revPBE run on rhombohedral TiF3 in R-3c finished: volume = 15.7 Å³/atom [expt.: volume = 14.53 Å³/atom (diffraction)]